Calculated properties

crystal & space group & case & method & result & experiment \\
\hline
TiO$_{2}$(B) & C2/m & - & GGA-PBE & calculated density 3.634 g cm⁻³; ⟨d$_{NN}$⟩ 1.861 angstrom; unit-cell edge length a 12.27 angstrom; lattice parameter b 3.756 angstrom; lattice parameter c 6.625 angstrom; β (conventional cell) 107.0 deg & density 3.73 g/cm³ (TiO2(B), monoclinic), a = 12.197, b = 3.754, c = 6.535 Å (on the paper's own axes) \\
(100) orthorhombic Si$_{3}$Ge$_{2}$Sn surface & Imm2 & H-terminated 4.0 Å slab & DFT-LDA & ionisation energy 4.83 eV & - \\
hexagonal MoWS$_{2}$Se$_{2}$ & P$\bar{6}$m2 & - & HSE03 & calculated widest DOS gap near the Fermi level E$_{F}$ 0.896 eV; calculated highest occupied to lowest unoccupied eigenvalue gap 0.896 eV & MoWS2Se2 (alloy, P63/mmc): optical gap 1.74 eV (nanostructure, UV-Vis absorbance) \\
SnBiSbTe4 & C2/m & - & HSE06@PBE & calculated minimum direct energy gap 0.640 eV & - \\
monoclinic Zn$_{3}$Pt$_{3}$Ge$_{2}$ & Pm & - & DFT-LDA & mean density of states in a window of roughly ±0.4 eV centred on E$_{F}$ 0.328 states/eV per atom & - \\
monoclinic MnTi$_{2}$Ca$_{2}$O$_{8}$ & C2/m & neutral O vacancy (next to 2 Ti), 26 atoms per supercell & GGA-PBEsol & displacement d$_{max}$ of the most displaced host atom 0.578 angstrom & - \\
hcp Re & P6$_{3}$/mmc & - & GGA-PBE & volume per atom 14.9 Å3/atom & volume 14.71 Å³/atom (diffraction) \\
(100) alpha-PbO2-type GeO$_{2}$ surface & - & film 8.7 angstroms in thickness & HSE06@PBE & calculated E$_{g}$ 3.41 eV & bulk GeO2 (rutile, P42/mnm): band gap 4.6 eV (single crystal, spectroscopic ellipsometry) \\
K3P & P63/mmc & (0001) surface, 15.2 Å film & PBE+D3 & conduction band minimum below the vacuum level 1.86 eV & - \\
(110) tetragonal SiO$_{2}$ surface & I$\bar{4}$ & film 6.3 angstroms in thickness & HSE06@PBE & conduction band minimum below the vacuum level 4.27 eV & SiO2 (amorphous): electron affinity 0.9 eV (300 K, approximate) \\
(11$\bar{2}$0) wurtzite ZnS surface & - & film 5.8 angstroms in thickness & HSE06@PBE & conduction band minimum below the vacuum level 3.24 eV & ZnS (cubic, F-43m): electron affinity 3.9 eV (298 K) \\
Ta$_{6}$C$_{5}$Si & - & film with its surfaces parallel to the (100) planes, thickness ≈ 10 Å, indexed as {110} in the underlying cubic cell, Nb substituted for the outermost Ta & GGA-PBE & ⟨d$_{NN}$⟩ 2.169 angstrom; vertical distance between the top and bottom atoms 7.909 angstrom; separation between a replacement atom and the closest atom in the rest of the thin film 2.094 angstrom & - \\